DFT results

## PdWTe4 (P-3m1)
rev-vdW-DF2 results
calculated band gap Eg: 0.00 eV

## NbRuCoAl (P4mm), +1% strain applied along the [001] axis
PBE results
electronic density of states near the Fermi level (within about 0.2 eV): 0.776 states/eV per atom
average vF: 2.738 10⁵ m/s
strain energy Es: 1.274 meV atom⁻¹
longitudinal stress in uniaxial tension (+) or compression (−): 2.276 GPa

## bcc V
PBEsol results
cell volume per atom: 13.1 Å³ per atom
observed: volume 13.86 Å³/atom (diffraction)

## Al2NP (P3m1)
PBE results
cell volume per atom: 15.3 Å³ per atom

## AgCuAu2Sn2 (Immm), +0.75% strain applied along the [001] axis
PBE results
electronic density of states near the Fermi level (within about 0.2 eV): 0.357 states/eV per atom

## Nb2O5 (P2/m)
PBE results
calculated minimum vertical band gap: 2.341 eV
observed: Nb2O5 (orthorhombic, Pbam): band gap 3.5 eV

## GdAgTi2O6 (Pmc21)
PBE+U results
lattice parameter along the a axis: 7.797 Å
lattice constant b: 5.418 Å
unit-cell edge length c: 5.562 Å

## NbWMo2S8 (Pmm2)
PBE+D3(BJ) results
lattice parameter along the a axis: 3.189 Å
lattice constant b: 11.95 Å
unit-cell edge length c: 5.530 Å
volumetric mass density: 5.715 g/cc
mean nearest-neighbor separation: 2.409 Å
smallest first-neighbour distance of niobium: 2.436 Å

## RuRh (C2), (010) in-plane biaxial strain of +1%
r²SCAN results
lattice parameter along the a axis: 8.207 Å
lattice constant b: 4.659 Å
unit-cell edge length c: 5.121 Å
volumetric mass density: 12.25 g/cc
mean nearest-neighbor separation: 2.669 Å
smallest first-neighbour distance of ruthenium: 2.668 Å

## AlGaSb2 (P4/mmm)
SevenNet-l3i5 (machine-learned potential) results
ΔEf: 0.02 eV atom⁻¹

## PtNiGe (P63/mmc)
SevenNet-l3i5 (machine-learned potential) results
ΔEf: -0.33 eV atom⁻¹

## GaAl2N3 (Pm), +1% uniaxial strain along [010]
PBE results
longest N bond length in the first coordination shell: 1.973 Å
avg. transverse strain εT: -0.240 %

## CaAl2ZrO6 (P4/mmm)
MACE-MPA-0 (machine-learned potential) results
remark: without LO-TO splitting
highest phonon wavenumber at q = 0 (without LO–TO splitting): 818 1/cm

## Ga4AsN3 (P-43m)
PBEsol+D3 results
cell volume per atom: 14.0 Å³ per atom

## CdZnPF (P-6m2)
PW91 results
calculated band gap Eg: 0.00 eV

## Ba5VSn4O15 (Cmmm)
r²SCAN results
magnetic moment per atom: 0.04 Bohr magnetons per atom